formula	space group	case	theory	remark	result	experiment
ZrTa2C3	P-3m1	(10-10) surface, 5.6 Å film	WC	doubtful: it includes the strain energy of another functional's geometry	E_surf 4.01 J/m²	-
orthorhombic PtSi	-	Al-on-Si substitution, 25% Al	GGA-PBE	-	DOS within ~0.4 eV of EF 0.206 states/eV per atom	-
MnGeCl6	R3	2D sheet, 1 layer	rev-vdW-DF2	-	energy of cleavage 0.20 J/m²	-
orthorhombic CaBr2(001) surface	-	6.5 Å film	GGA-PBEsol	-	conduction band minimum below the vacuum level 2.09 eV	-
ordered W0.5Mo0.5N	Pmm2	Nb-on-Mo substitution, 1 in 8	MACE-MPA-0 (machine-learned potential)	-	substitutional energy -1.15 eV	-
ICl3F12	Cm	-	DFT-LDA	-	directional harmonic mean hole mass ⟨1/mh*⟩⁻¹ 3.549 m_0	-
SnTiSiO6	P1	-	GGA-PBEsol	doubtful: it includes the strain energy of another functional's geometry	formation energy -2.38 eV/atom	-
TiNiGe2	Pmn21	-	optB88-vdW	doubtful: it includes the strain energy of another functional's geometry	formation energy -0.23 eV/atom	-
Pt2CoNiCu4Al8	Fmm2	-	MACE-MPA-0 (machine-learned potential)	-	K0 149 GPa	-
TaNbCN	P3m1	O substituting for N, 25% O	r²SCAN	-	DOS within ~0.4 eV of EF 0.431 states/eV per atom	-
W2MoReSeS7	-	2D sheet	MACE-MPA-0 (machine-learned potential)	-	formation energy -0.71 eV/atom	-
beryllium selenide BeSe	P63mc	Bi-on-Se substitution, under -3% of biaxial strain in the (0001) plane, 1 in 18	SevenNet-l3i5 (machine-learned potential)	-	substitutional energy 3.42 eV	-
NaCrSSe	R3m	-	GGA-PBE	-	highest spin moment of any atom 2.811 μB	-
strontium tin titanium oxide Sr2SnTiO6	P4mm	-	GGA-PBE	-	formation energy -2.67 eV/atom	-
Ni3CuAl4 intermetallic	Cmmm	-	r²SCAN	-	DOS within ~0.4 eV of EF 0.304 states/eV per atom	-
SnSSe	Cm	Sb-on-Se substitution (site 1 of 3), 1 in 9	DFT-LDA	doubtful	net spin magnetisation per cell 0.001 μB; highest spin moment of any atom 0.000 μB	-
AlIn2GaTe4	I422	-	GGA-PBEsol	-	crystal density 6.232 g/cm³; avg. NN distance rNN 2.972 Å; lattice parameter a 7.973 Å; unit cell dimension c 7.014 Å; average distance from In to its 4 nearest neighbors 2.838 Å; average distance from Al to its 4 nearest neighbors 3.371 Å	-
ordered Ba2Zr0.5Ti0.5SnO6	I4/mmm	-	rigid-ion Morse (force field)	-	S-wave velocity of the polycrystalline material 3.707 km/s; ΘD (elastic) 510.4 K	-
aluminum scandium indium nitride AlScInN3	P3m1	neutral H interstitial, 24-atom cell	GGA-PBEsol	-	computed largest gap near EF 1.602 eV; computed electronic gap between occupied and empty levels 0.000 eV	-
strontium boride SrB6	Pm-3m	Na-on-Sr substitution, 1 in 8	GGA-PBEsol	doubtful	substitutional energy 2.85 eV	-
ordered Ba0.5Sr0.5	-	(010)-oriented film, about 13 Å thick ({110} on the underlying cubic axes), with La for the outermost Ba	GGA-PBEsol	-	computed bandgap 0.00 eV	-
TaMo3CN3	P3m1	-	PET-OMat-S (machine-learned potential)	-	volume per atom 10.4 Å^3/atom	-
cubic SrTiO3	Pm-3m	Ag-on-Sr substitution, 1 in 8	GGA-PBEsol	-	substitutional energy 7.94 eV	-
SrCa5	C2/m	-	GGA-PBE	-	volume per atom 44.1 Å^3/atom	-
Ga2SeS	P-3m1	-	vdW-DF-C09	doubtful: it includes the strain energy of another functional's geometry	formation energy -0.68 eV/atom	-
ordered CoCuIn1.5Al1.5	Pm	-	PET-OMat-S (machine-learned potential)	-	K0 98 GPa	-
ordered Zn0.25Cd0.75Cl1.5Br0.5	P3m1	-	PET-MAD-S 1.6+D3(BJ) (machine-learned potential)	-	VRH shear modulus G 11.03 GPa; Young's modulus E in the Hill approximation 28.63 GPa; C11 59.31 GPa; C12 27.06 GPa; C13 10.22 GPa; C33 25.55 GPa	-
In3P2As(11-20) surface	P3m1	8.3 Å film	HSE06@PBE	-	computed bandgap 1.82 eV	-
ScInSi2O7	C2	neutral O vacancy (site 3 of 4), 33-atom cell, from the pure elements	MACE-MPA-0 (machine-learned potential)	-	defect formation enthalpy ΔHf 5.60 eV	-
GaAl2N3	P63mc	neutral Al vacancy (site 2 of 2), 48-atom cell	HSE	doubtful	computed largest gap near EF 1.130 eV	GaAl2N3 (alloy, P63mc): band gap = 4.87 eV (film, optical transmittance and reflectance)
InGa2Al3As2P4	Cm	-	PBE+D4	-	directional harmonic mean hole mass ⟨1/mh*⟩⁻¹ 0.274 m_0; InGa2Al3As6–InGa2Al3P6 mixing energy (Cm endmembers as reference) 3.960 meV atom⁻¹	-
zincblende ZnSe(110) surface	F-43m	6.1 Å film	AM05	-	computed bandgap 2.20 eV	bulk ZnSe (F-43m): band gap = 2.67 eV (300 K, direct)